Calculated properties

[PET-OMAD-S (machine-learned potential)] Ge₃Si₃N₈ (space group #146), uniaxial strain ∥ [0001]: +1.5%: energy relative to the unstrained cell = 2.851 meV/atom, uniaxial stress, positive in tension = 5.719 GPa
[hybrid DFT (HSE06)] Li2MgMn3O8 (space group R-3m): largest spin moment on one atom = 2.691 μB [experiment: Li2MgMn3O8 (cation-ordered cubic spinel, P4332): ordered moment 3 μB (powder, for Mn, 1.8 K, SQUID magnetisation isotherm up to 7 T)]
[PBEsol+D3(BJ)] InGaS₂ (space group #160): formation energy = -0.7 eV/atom
[PET-OMAD-S (machine-learned potential)] Zn₂SnSiO₆ (space group #146), under biaxial strain of +0.8% in the (0001) plane: energy relative to the unstrained cell = 1.719 meV/atom, mean in-plane stress, positive in tension = 3.364 GPa
[MACE-MPA-0 (machine-learned potential)] MgNbC₂ (space group #123): formation energy = 0.1 eV/atom
[rev-vdW-DF2] BaPbSn₂O₆ (space group #38), under biaxial strain of +1.6% in the (001) plane: calculated smallest direct gap = 1.233 eV
[DFT-PBE] PtPdSi (space group P3m1), on the lattice of PtNiSi: density of states within about 0.2 eV of the Fermi level = 0.295 states/eV per atom
[DFT (r2SCAN)] Pb₂SSe (space group #166), under biaxial strain of +1% in the (0001) plane: lowest optical phonon at the zone centre (negative if imaginary) = 12.98 cm⁻¹
[MACE-MPA-0 (machine-learned potential)] SnGeC₁₄ (space group #115): volume = 7 Å³/atom
[GW (G₀W₀@PBEsol)] ScGaAlInO₆ (space group #146): calculated smallest direct gap = 5.157 eV
[DFT (LDA)] BiSb₃Te₆, isolated sheet: electron affinity = 4.5 eV
[DFT-PBE] LaYO₃ (space group #156): formation energy = -3.4 eV/atom
[GFN1-xTB (tight binding)] GaAl₂P₂As (space group #44), [001], [100] shear strain component = +4.5%: lowest optical phonon at the zone centre (negative if imaginary) = 82.65 cm⁻¹
[DFT-PBEsol] RuCo3GeSi3 (space group R3), -0.75% biaxial strain in the (0001) plane: density of states within about 0.2 eV of the Fermi level = 0.602 states/eV per atom, spin polarisation near the Fermi level = -35.91 %, largest spin moment on one atom = 0.280 μB, energy relative to the unstrained cell = 1.456 meV/atom
[DFT (r2SCAN)] Ga₃AlAs₃Sb (space group #25) (remark: doubtful): electron effective mass = 0.06 m_e
[MACE-MPA-0+D3(BJ) (machine-learned potential)] Ga₂TeSe (space group #164), -3.6% strain along [0001], no Poisson relaxation (remark: without LO-TO splitting): highest zone-center phonon = 279 cm-1
[MACE-MPA-0 (machine-learned potential)] AgCuIn (space group I4mm): bulk modulus = 81 GPa
[PET-MAD-S 1.6 (machine-learned potential)] CsCl-type MgPd, uniaxial strain ∥ [001]: +3%: lowest optical phonon at the zone centre (negative if imaginary) = 235.8 cm⁻¹
[DFT (LDA)] InSbSe3 (space group R3m), -0.75% biaxial strain in the (0001) plane (remark: doubtful: the gap is so narrow that the bands may be inverted): electron effective mass = 0.21 m_e
[AM05] paraelectric SrBi₂Ta₂O₉ (space group #139), at p = 2 GPa: electron effective mass = 0.40 m_e
[HSE06@PBE] Al₃As₂Sb (space group #119): calculated band gap = 1.8 eV
[PBE+D3(BJ)] InGa₃Te₄ (space group #156), under biaxial strain of -0.8% in the (0001) plane: lattice constant a = 4.100 Å, lattice constant c = 16.88 Å, density = 5.639 g/cm³, mean distance to the nearest neighbour = 2.622 Å, shortest distance from In to its first shell of neighbours = 2.606 Å, longest distance from In to its first shell of neighbours = 2.806 Å
[DFT (LDA)] Be₅CdO₆ (space group #8): formation energy = -2.6 eV/atom
[optB88-vdW] Ta₂Nb₂CN₃ (space group #139), at p = 10 GPa: density of states within about 0.2 eV of the Fermi level = 0.451 states/eV per atom